Q: What does HSE give for Ga$_3$PAsSb (11$\bar{2}$0) (P3m1) (4.1 Å film)?
A: The electron affinity (EA) is 3.47 eV.

Q: What does GGA-PBEsol give for Ge$_5$Sn (11$\bar{2}$0) (P3m1) (6.2 Å film, hydrogen-capped)?
A: The electron affinity (EA) is 3.57 eV.

Q: What does GGA-PBEsol give for Y$_2$ScAlO$_6$ (11$\bar{2}$0) (P$\bar{6}$m2) (3.5 Å film)?
A: The electron affinity (EA) is 2.32 eV.

Task: estimate the GGA-PBEsol result for the (11-20) surface of ScGaN2 (P3m1) (6.7 Å film).
Answer: electron affinity (EA) 2.47 eV

Experiment gives SnO (P4/nmm) an electron affinity of 3.8 eV (printed film about 4 nm thick, UPS).
Task: estimate the PBE+D3 result for a sheet of α-SnO (P4/nmm) (2 layers).
Answer: electron affinity (EA) 3.28 eV

Experiment gives WS2 (R3m) an electron affinity of 3.62 eV (film, 1 layer, inverse photoemission with UPS).
Task: estimate the rev-vdW-DF2 result for a sheet of WS2 (P63/mmc) (2 layers).
Answer: electron affinity (EA) 4.05 eV

Q: What does revPBE give for chalcopyrite AgGaS$_2$ (110) (8.0 Å film)?
A: The electron affinity (EA) is 4.00 eV.

Q: What does GGA-PBEsol give for HfSiC$_2$ (11$\bar{2}$0) (R3m) (6.6 Å film)?
A: The electron affinity (EA) is 3.05 eV.

Q: What does GGA-PBEsol give for GeSiO$_4$ (010) (P2$_1$2$_1$2) (9.4 Å film)?
A: The electron affinity (EA) is 4.45 eV.

Task: estimate the GGA-PBE result for the (11-20) surface of PbGeCSi (R3m) (3.8 Å film).
Answer: electron affinity (EA) 3.94 eV

Q: What does GGA-PBEsol give for HfZrO$_4$ (110) (I4$_1$/a) (3.6 Å film)?
A: The electron affinity (EA) is 2.49 eV.

Task: estimate the GGA-PBEsol result for rutile ZnF$_2$ (001) (P4$_2$/mnm) (4.7 Å film).
Answer: electron affinity (EA) 3.93 eV

Q: What does AM05 give for AlGaAs$_2$ (010) (Cm) (6.0 Å film)?
A: The electron affinity (EA) is 4.31 eV.

Task: estimate the r²SCAN result for SrSnS$_2$ (010) (P2$_1$/c) (17.5 Å film).
Answer: electron affinity (EA) 2.17 eV

Task: estimate the GGA-PBEsol result for LiC (010) (Immm) (21.7 Å film).
Answer: electron affinity (EA) 3.66 eV

Q: What does PBE+D3(BJ) give for a free-standing 2D crystal of In$_2$SeS (P$\bar{3}$m1) (3 layers) (remark: doubtful)?
A: The electron affinity (EA) is 4.87 eV.

Task: estimate the HSE06@PBE result for the (11-20) surface of KO3Br (R3m) (6.0 Å film).
Answer: electron affinity (EA) 1.64 eV

Q: What does LDA give for Cs$_4$RhCuC$_4$ (11$\bar{2}$0) (P$\bar{3}$m1) (11.2 Å film)?
A: The electron affinity (EA) is 0.90 eV.

Task: estimate the HSE06@PBE result for a free-standing 2D crystal of InGaSeTe (Cm) (1 layer).
Answer: electron affinity (EA) 3.91 eV

Q: What does PBE+D3(BJ) give for a free-standing 2D crystal of Hf$_3$ZrS$_8$ (P2/m) (2 layers)?
A: The electron affinity (EA) is 5.27 eV.

Q: What does GGA-PBEsol give for MgHgZnTe$_3$ (11$\bar{2}$0) (P3m1) (4.5 Å film)?
A: The electron affinity (EA) is 3.44 eV.

Q: What does PBE+D3(BJ) give for a free-standing 2D crystal of Bi$_2$Sb$_4$Se$_6$Te$_3$ (C2/m) (2 layers)?
A: The electron affinity (EA) is 4.71 eV.

Experimentally, the (110) surface of ZnS (F-43m) has an electron affinity of 3.8 eV ((110) face, photoemission ionisation energy minus band gap).
Q: What does HSE06@PBE give for cubic ZnS (110) (7.6 Å film)?
A: The electron affinity (EA) is 3.20 eV.

Q: What does MS2 give for the point defect Te$_{As}$ in a sheet of As (1 in 32) (remark: doubtful)?
A: The electron affinity (EA) is 4.03 eV.